Simulation summary

| Formula | Space group | Case | Method | Remark | Conduction band minimum below the vacuum level [eV] | expt. |
|---|---|---|---|---|---|---|
| SC16 AlAs(001) surface | - | d_slab = 7.0 Å | HSE06@PBE | - | 3.6 | AlAs (F-43m): electron affinity 3.5 eV (approximate value) |
| ordered Hg0.5Zn0.5Se(11-20) surface | R3m, rhombohedral | d_slab = 4.2 Å | PBE | - | 4.0 | - |
| ordered Si0.5Ge0.5(010) surface | Imm2, orthorhombic | H-passivated thin film, t = 19.4 Å | RPBE | - | 3.8 | - |
| GaAlN2 | Pmn21 | (100) surface, 9.5 Å film | PBE | - | 3.5 | - |
| strontiofluorite (SrF2) | - | (311)-oriented surface, d_slab = 8.8 Å | LDA | - | 1.7 | - |
| As2S3 | P2_1/c, monoclinic | 2D form, 1 ML | PBE+D3(BJ) | - | 3.8 | - |
| ordered Mo0.25W0.75Se1.5Te0.5 | - | 2D form | r2SCAN | doubtful | 3.6 | - |
| orthorhombic GeS | Pnma, orthorhombic | 2D form, thickness of 4 layers | LDA | - | 3.9 | GeS (Pnma): electron affinity 4.11 eV (photoemission ionisation energy minus band gap) |